Computed values

compound, space group, case, method, volume [Å³ per atom], experiment
cubic BAs, F-43m, -, DFT-LDA, 13.4, volume = 13.63 Å³/atom (diffraction)
NiAs-type NiTe, P63/mmc, -, DFT (PBE), 19.1, volume = 18.15 Å³/atom (diffraction)
rhombohedral GeSe, R3m, -, DFT-LDA, 21.3, GeSe (Pnma): volume = 22.57 Å³/atom (diffraction)
NaBiS2, R-3m, -, DFT-LDA, 23.0, -
antifluorite sodium selenide, -, +2% equibiaxial strain in (001), DFT (PBEsol), 26.7, unstrained Na2Se (Fm-3m): volume = 26.31 Å³/atom (diffraction)
GaBAsSb, "R3m, rhombohedral", +2.4% equibiaxial strain in (0001), DFT (PBE), 22.0, -
Al4As3Sb, "I-42m, tetragonal", -, GFN1-xTB (tight binding), 22.6, -
antifluorite lithium sulfide, -, -, WC, 15.6, volume = 15.62 Å³/atom (diffraction)
marcasite iron disulfide, "Pnnm, orthorhombic", P = 10 GPa, PET-OMAD-S (machine-learned potential), 12.3, FeS2 (Pnnm) at ambient pressure: volume = 13.61 Å³/atom (diffraction)
anti-CdI2-type tantalum hemicarbide, -, -, DFT (PBEsol), 13.6, "volume = 13.77 Å³/atom (293 K, diffraction)"
zinc selenide, -, -, RPBE, 24.7, volume = 22.55 Å³/atom (diffraction)
otavite (cadmium carbonate), "R-3c, rhombohedral", -, DFT (PBEsol), 11.5, volume = 11.39 Å³/atom (diffraction)
cuprous oxide, "Pn-3m, cubic", +0.5% uniaxial strain parallel to [001], PET-OMat-S (machine-learned potential), 13.1, unstrained Cu2O (Pn-3m): volume = 12.96 Å³/atom (diffraction)
MgZnAl4O8, "F-43m, cubic", -, rigid-ion Morse (force field), 9.4, -
ZrCd2Al, "Fm-3m, cubic", -, SevenNet-l3i5 (machine-learned potential), 20.5, -
B1 hafnium carbide, -, -, r2SCAN meta-GGA, 12.5, -
rock-salt tin arsenide, "Fm-3m, cubic", P = 4.5 GPa, optB88-vdW, 23.8, -
tetragonal dichromium boride, -, -, PET-OMAD-S (machine-learned potential), 9.1, volume = 9.67 Å³/atom (diffraction)
diniobium carbide, "P-3m1, trigonal", P = 3 GPa, DFT-LDA, 13.5, -
TiWAlC, "P63mc, hexagonal", -, r2SCAN meta-GGA, 13.3, -
fluorite-type AuGa2, -, -, PET-MAD-S 1.6 (machine-learned potential), 18.8, volume = 18.57 Å³/atom (diffraction)
2H-silicon carbide, "P63mc, hexagonal", P = 2 GPa, MEAM (force field), 10.3, SiC (P63mc) at ambient pressure: volume = 10.34 Å³/atom (diffraction)
2H-zinc sulfide, -, +0.75% equibiaxial strain in (0001), PET-OMat-S (machine-learned potential), 20.4, unstrained ZnS (P63mc): volume = 19.81 Å³/atom (diffraction)
TiWCo6, "P-6m2, hexagonal", -, PET-OMat-S (machine-learned potential), 11.5, -